tetragonal MgCr2O4 [I41/amd, tetragonal] by DFT (PBEsol) -> Hill shear modulus 60.23 GPa, Young's modulus (Voigt–Reuss–Hill average) 162.6 GPa, largest local magnetic moment (spin contribution) 2.298 Bohr magnetons, νH 0.350, isotropic aggregate VP 7.620 km/s [experimental value: ordered moment = 1.63 μB (for Cr, neutron powder diffraction)]
orthorhombic CaMgF4 [Cmmm, orthorhombic] by HSE06@PBE -> calculated lowest direct bandgap 8.883 eV
cubic PbSn [Pm-3m, cubic] by PET-OMat-S (machine-learned potential) -> average volume per atom 30.6 Å3/atom
cinnabar-type CdTe [P3221, trigonal] by DFT (PBE) -> K0 38 GPa [experimental value: CdTe (F-43m): bulk modulus = 42.4 GPa]